Computed values

r2SCAN meta-GGA run on Hf2N2Se [#194], -1.6% isotropic strain within the (0001) plane finished: mean atomic volume = 14.5 Å³/atom
DFT (PBEsol) run on B8 baria, -2% isotropic strain within the (10-10) plane finished: mean atomic volume = 19.8 Å³/atom
r2SCAN meta-GGA run on orthorhombic strontium zirconium trioxide [#62], +1% isotropic strain within the (100) plane finished: mean atomic volume = 14.1 Å³/atom [experiment: unstrained SrZrO3 (Pnma): volume = 13.79 Å³/atom (diffraction)]
HSE06 hybrid DFT run on Ag4CdHgSn2S4Se4 [#1], under 1 GPa finished: mean atomic volume = 26.0 Å³/atom